Simulation summary

B3PW91 run on Ba2BiSbO6 (Cm) (remark: doubtful) finished: optical constant k at λ = 589 nm = 0.215
PET-OMAD-S (machine-learned potential) run on layered lithium niobite, -3% uniaxial strain along [1-100] finished: E_strain = 9.928 meV atom⁻¹, σ_uniaxial (tensile > 0) = -11.22 GPa
MACE-MPA-0 (machine-learned potential) run on FeCo4Zn2Sn (No. 123) finished: mean atomic volume = 13 A^3/atom
r2SCAN run on calcium pyroniobate (No. 12), +1% biaxial strain in the (001) plane (remark: doubtful) finished: electron effective mass m* = 2.36 m₀
B1WC run on sulphur dioxide (No. 41), -0.8% uniaxial strain along [100] finished: E_onset (α = 10 μm⁻¹) = 5.152 eV, power reflection coefficient at 589 nm = 6.309 %, RI at 589 nm = 1.671, optical constant k at λ = 589 nm = 0.000, RI at 193 nm = 2.239, optical constant k at λ = 193 nm = 0.656 [expt.: SO2 (Aea2): refractive index 1.48 (film, at 670 nm, 85 K, two-angle laser interferometry)]
HSE06 run on CsNa2AsO4 (No. 121) finished: computed E_g (direct) = 5.176 eV
r2SCAN run on Ni2CoCuIn2 (P3m1) finished: magnetic moment per atom = 0.3 μB/atom
BLYP run on FeCoSe3 (Cmc21) finished: density of states N(E) averaged over approximately E_F ± 0.2 eV = 0.494 states/eV per atom
r2SCAN run on CoPt7 (No. 225) (remark: doubtful) finished: incompressibility = 256 GPa
DD-r2SCANH run on C14H8N2 (P21), at 1.5 GPa (remark: doubtful: this method may have relaxed the cell to another structure than the given one) finished: computed band gap = 4.2 eV
mBEEF run on Cs2NaFeBr6 (No. 225) (remark: not the ground state; doubtful) finished: electron effective mass m* = 4.31 m₀
PBEsol run on U2NiCdSn2 (No. 187) finished: D_calc = 11.93 g/cm3, mean NN distance = 2.733 angstrom, a-axis length = 4.892 angstrom, length of lattice vector c = 5.939 angstrom, avg. NN distance at the Cd site (11 neighbors) = 3.107 angstrom
LDA run on C16H8N2 (No. 2), at 2 GPa finished: computed band gap = 1.2 eV
PBEsol run on BAl6P2As5 (No. 44), +1% biaxial strain in the (001) plane, other dimensions held finished: computed E_g (direct) = 0.586 eV
HSE06 run on BaPbIn4O8 (No. 6) finished: computed band gap = 3.4 eV
optB88-vdW run on Sr2Cu2Al (No. 166), -2.4% biaxial strain in the (0001) plane finished: density of states N(E) averaged over approximately E_F ± 0.2 eV = 0.653 states/eV per atom
HSE06 run on TiNi4Au (No. 216) (remark: doubtful: it includes the strain energy of another functional's geometry) finished: E_f = -0.2 eV/atom
HSE06 run on ordered TiW0.5Mo0.5Se4 (No. 8) finished: density of states N(E) averaged over approximately E_F ± 0.4 eV = 0.350 states/eV per atom
PBEsol run on SrPtSn (P213), on the lattice of SrPtGe finished: computed band gap = 0.0 eV
PBEsol run on Sc3Co2Zn (No. 123) (remark: not the ground state; doubtful) finished: incompressibility = 109 GPa
MACE-MPA-0 (machine-learned potential) run on AgMnS2 (No. 194) finished: mean atomic volume = 18 A^3/atom
MACE-MPA-0 (machine-learned potential) run on ordered PbHgS1.75Se0.25 (No. 156) (remark: without LO-TO splitting) finished: maximum zone-center phonon frequency (no LO-TO splitting) = 241 cm⁻¹
HSE06 run on InPF6 (No. 148) finished: E_f = -2.6 eV/atom
r2SCAN+D3(BJ) run on C14H16N2O6 (No. 2), at 2 GPa (remark: without LO-TO splitting) finished: maximum zone-center phonon frequency (no LO-TO splitting) = 3645 cm⁻¹
LDA+U+SOC run on GdVO4 (I41/amd), -1.5% biaxial strain in the (100) plane finished: maximum local spin moment = 6.810 μB, magnitude of the largest atomic orbital magnetic moment = 0.013 μB
r2SCAN run on YZr2Co4Zn (No. 166) finished: mean atomic volume = 16 A^3/atom
r2SCAN+D3(BJ) run on C2H8IN (No. 12) finished: lowest q = 0 optical phonon frequency ν_opt (minus sign if imaginary) = 40.43 cm⁻¹
GW (G0W0 from HSE06) run on delafossite CuGaO2 (R-3m), +2.25% shear strain between [1-100] and [0001] finished: computed E_g (direct) = 4.160 eV [expt.: unstrained CuGaO2 (Pna21): band gap 1.47 eV (powder, diffuse reflectance absorption edge)]
r2SCAN run on Nb3Ru4Sn (No. 166) finished: computed band gap = 0.0 eV
PET-OMat-S (machine-learned potential) run on Pb4SrTe5 (No. 166) finished: mean atomic volume = 36 A^3/atom
vdW-DF2 run on VNb2Si2C5 (No. 156) finished: density of states N(E) averaged over approximately E_F ± 0.2 eV = 0.657 states/eV per atom
r2SCAN run on Nb4Mo2Si3Ge (Cm) finished: D_calc = 7.694 g/cm3, mean NN distance = 2.523 angstrom, a-axis length = 13.23 angstrom, b = 7.101 angstrom, length of lattice vector c = 9.358 angstrom, cell angle beta (conventional cell) = 135.0 degrees